First-principles data

HSE run on CsGaS2 in R-3m, #166, on the lattice of CsScS2 finished: calculated minimum direct energy gap = 2.311 eV
HSEsol run on MgCdZnO3 in P-3m1 finished: calculated minimum direct energy gap = 2.587 eV
RS-DDH run on cotunnite hafnium(IV) oxide in Pnma, #62, -1.2% biaxial strain in the (001) plane finished: calculated minimum direct energy gap = 5.116 eV; vs expt.: unstrained HfO2 (monoclinic, P21/c): smallest direct gap = 5.61 eV (powder, 300 K, diffuse reflectance)
QSGW run on InAl2As2Sb in P3m1, #156 finished: calculated minimum direct energy gap = 1.534 eV
TM run on YInS2 in R-3m, #166 finished: calculated minimum direct energy gap = 1.812 eV
B1WC run on Cd3ZnSTe3 in R3m, #160 finished: calculated minimum direct energy gap = 1.105 eV
DD-r2SCANH run on cadmium carbodiimide in R-3m, #166 finished: calculated minimum direct energy gap = 4.362 eV
HSE run on Cd3Hg2S4Te in Imm2, #44, +1.5% biaxial strain in the (100) plane finished: calculated minimum direct energy gap = 0.559 eV
HSE run on GaAlNAs in Cc, #9 finished: calculated minimum direct energy gap = 2.180 eV, direction-averaged hole mass m_h (harmonic mean) = 1.310 m_e
r2SCAN+SOC run on AgIn2S3I in Cm, #8 finished: calculated minimum direct energy gap = 1.109 eV
HSEsol run on MgZnO2 in C2/m, #12, -3% uniaxial strain along [010], other dimensions held finished: calculated minimum direct energy gap = 4.382 eV; vs expt.: MgZnO2 (alloy, P63mc): band gap = 4.5 eV (film)
evGW0@r2SCAN run on gallium orthovanadate in C2/m, #12 finished: calculated minimum direct energy gap = 4.637 eV
GGA-PBEsol run on BaSr3Mg2As4 in Cm, #8, +1.5% uniaxial strain along [001] finished: calculated minimum direct energy gap = 0.995 eV
PBEsol+D3+SOC run on Ga3P2As in I-4m2, #119, -3% biaxial strain in the (001) plane finished: calculated minimum direct energy gap = 1.380 eV
HSE run on SrLa2S2F4 in I4/mmm, #139, +1% biaxial strain in the (001) plane, other dimensions held finished: calculated minimum direct energy gap = 2.772 eV, ΔE vs. the undeformed cell = 2.288 meV per atom, mean biaxial stress (tension positive) = 1.982 GPa
rSCAN run on MgCdS2 in P4/mmm, #123 finished: calculated minimum direct energy gap = 1.989 eV